formula, symmetry, system, method, remark, computed energy band gap [eV], lab value
WMo3Se8, Imm2, -, PBE, -, 0.8, -
Mo3TiSe4Te4, P3m1, -, SCAN, -, 0.0, -
SnTiSr2O6, P4/mmm, -, GW (G0W0 from PBE), -, 3.6, -
YScInN3, P-3m1, P-3m1 order with 33% unlike pairs, HSE03, -, 1.7, -
HgPbBi2, P4/mmm, -, PBE, -, 0.0, -
Mo2SSe3, -, "sheet, +2% uniaxial strain in its plane, at right angles to a shortest lattice vector", PBE+rVV10L, -, 1.5, -
FeSi-type RuSi, P213, -, HSE06, "doubtful: the step to a band edge, which was taken from another method's bands, may not hold here", 0.6, band gap 0.31 eV (activated resistivity)
WSTe, R3m, -, HSE06@PBE, -, 0.9, -
Mg3SeTe2, P3m1, +0.5% equibiaxial strain in (0001), GW (G0W0 from PBE), -, 3.1, -
Ni2Y2O3S3, P-4m2, -, PBEsol, -, 0.0, -
silicon dioxide (SiO2), Pbca, -, PBEsol, -, 5.7, "SiO2 (hexagonal, P3121): band gap 8.9 eV (direct)"
CaMg2PBi, P3m1, +2.4% equibiaxial strain in (11-20), PBE0@PBE, -, 1.6, -
Zr2GeSiO8, I-4, +1.6% axial strain in the [100] direction, LDA, -, 3.7, -
Sn2ZnMg3O8, R-3m, -, HSE06, -, 3.1, -
L10 CuNi, -, -2.4% equibiaxial strain in (001), r²SCAN, -, 0.0, -
InGa2BN4, P3m1, -, LAK, -, 1.3, -
SnSiC2, P-6m2, -, r2SCAN+rVV10, -, 0.7, -
Tl2InGaSe4, I-42m, -, LDA, -, 0.2, -
Cu2SnS3, Cc, -, HSE06, "doubtful: the step to a band edge, which was taken from another method's bands, may not hold here", 0.5, -
Ge2SSe3, -, isolated sheet, PBE+SOC, -, 0.0, -
HfWVC3, P-3m1, at 5 GPa, PBEsol, -, 0.0, -
cinnabar mercuric telluride, -, "+1% (0001) biaxial strain, out-of-plane dimension fixed", r²SCAN, -, 1.1, unstrained HgTe (phase not stated): band gap 0.0 eV (zero-gap material)
GaSbSTe2, -, isolated sheet, PBEsol, -, 0.3, -
SnZrPb2O6, P4/mmm, same cell size and shape as Pb2TiSnO6, r2SCANh, -, 3.6, -